First-principles data

rock-salt hafnium mononitride, at a pressure of 2 GPa | PBE | mean atomic volume: 12 Å³/atom [observed: HfN (Fm-3m) at ambient pressure: volume = 11.53 Å³/atom (diffraction)]